Computed values

Task: estimate the PBE result for zinc-blende ZnSe.
Answer: average volume per atom 24 Å³ per atom
Experimentally, it has a volume of 22.55 Å³/atom (diffraction).

Task: estimate the PBE result for hcp aluminium in No. 194 (biaxially strained by -1.6% in the (0001) plane).
Answer: average volume per atom 16 Å³ per atom
Experiment gives unstrained Al (Fm-3m) a volume of 16.60 Å³/atom (diffraction).

Q: What does PET-OMat-S (machine-learned potential) give for hunchunite (Au2Pb)?
A: The average volume per atom is 22 Å³ per atom.
Measurements on Au2Pb (Fd-3m) find a volume of 20.75 Å³/atom (diffraction).

Task: estimate the PBEsol result for NbMoCN in No. 156.
Answer: average volume per atom 11 Å³ per atom